Ba$_2$BiTaO$_6$ [No. 123] | MACE-MPA-0 (machine-learned potential) | volume: 16.4 Å³/atom
MnO2 [Pnnm] | SevenNet-0+D3(BJ) (machine-learned potential) (remark: not the ground state; doubtful) | volume: 9.6 Å³/atom; vs observed: MnO2 (P42/mnm): volume = 9.25 Å³/atom (diffraction)
Pd4In [P-6m2] | PET-OMat-S (machine-learned potential) | volume: 16.7 Å³/atom
SnSiGe$_2$ [No. 156], +1% biaxial strain parallel to (0001) | PBE | volume: 26.5 Å³/atom
PbGe7 [Pmm2] | GFN1-xTB (tight binding) | volume: 26.1 Å³/atom
CsRbTl$_2$Cl$_6$ [No. 216] | r2SCAN | volume: 34.5 Å³/atom
L12 Pt3Zn [Pm-3m] | PBEsol | volume: 14.6 Å³/atom; vs observed: volume = 14.75 Å³/atom (diffraction)
cubic perovskite SrNbO3 [Pm-3m] | PBE | volume: 13.4 Å³/atom; vs observed: SrNbO3 (Pnma): volume = 13.07 Å³/atom (diffraction)
BaPbTi2O6 [Amm2] | PBEsol | volume: 12.6 Å³/atom
baddeleyite-type TiO2 [P21/c] | PBEsol | volume: 9.6 Å³/atom; vs observed: volume = 8.68 Å³/atom (diffraction)
pyrite-type CdSe$_2$ | LDA | volume: 23.6 Å³/atom
Cd$_5$HgTe$_6$ [No. 12] | PET-MAD-S 1.6 (machine-learned potential) | volume: 29.6 Å³/atom
WLi [No. 51] | LDA | volume: 15.0 Å³/atom
HfZrC2 [R-3m], at 10 GPa | SevenNet-l3i5 (machine-learned potential) | volume: 12.4 Å³/atom
NaBiHf2O6 [Fm-3m] | LDA | volume: 13.2 Å³/atom
CoNiZnSn [No. 99] | PET-OMat-S (machine-learned potential) | volume: 13.9 Å³/atom